Simulation summary

Compound, Symmetry, Case, Method, Volume [Å3/atom], lab value
MgTi2S4, Fd-3m, under 9 GPa pressure, GFN1-xTB (tight binding), 16.7, -
InPd6Au, P4/mmm, -, SevenNet-0 (machine-learned potential), 16.4, -
ε-Ti2N, -, under biaxial strain of -0.8% in the (001) plane, r2SCAN meta-GGA, 12.2, unstrained Ti2N (P42/mnm): volume 12.37 Å³/atom (diffraction)
rock-salt GeS, -, -, PET-OMAD-S (machine-learned potential), 19.0, GeS (Pnma): volume 20.48 Å³/atom (diffraction)
AlCuPd2, P-6m2, under 4 GPa pressure, DFT (PBE), 14.1, -
FePd2Pt, Pmmm, -, EAM (force field), 13.8, -
Ta5CN4, R-3m, -, DFT (PBEsol), 10.6, -
Ni2CoFe2, I4mm, under uniaxial strain of -2.4% in the [001] direction, MEAM (force field), 11.3, -
L12 PtAu3, Pm-3m, -1% uniaxial strain along [111], DFT (PBEsol), 16.7, -
MgCu2Se2, P-4m2, +1% uniaxial strain along [100], rSCAN, 19.6, -
In6PAs4Sb, R3, +0.5% uniaxial strain along [1-100], MACE-MPA-0 (machine-learned potential), 30.1, -
MoTaN2, Imm2, under uniaxial strain of -2.4% in the [010] direction, DFT (PBEsol), 10.1, -
Hf2AgCd, P4mm, -, DFT (PBE), 20.9, -
WTiCN, R3m, -, r2SCAN meta-GGA, 10.1, -
AlGaTa6, Pm-3, -, PET-OMat-S (machine-learned potential), 17.6, -
Al2Ni2CoTi, P3m1, under biaxial strain of +1% in the (0001) plane, DFT (PBEsol), 12.2, -